1. MgO (Pm-3m): WC average volume per atom 9 Å³ per atom; vs experiment: MgO (Fm-3m): volume = 9.35 Å³/atom (300 K, diffraction)
2. trigonal ordered AlGaS$_{0.5}$Se$_{2.5}$ (P$\bar{3}$m1): BEEF-vdW average volume per atom 23 Å³ per atom
3. Li4Ag (I4/m): PBEsol average volume per atom 17 Å³ per atom
4. orthorhombic Pb$_{2}$ZnS$_{2}$Se (Cmc2$_{1}$), (001) biaxial strain, ε = -0.5%: PET-OMAD-S (machine-learned potential) average volume per atom 28 Å³ per atom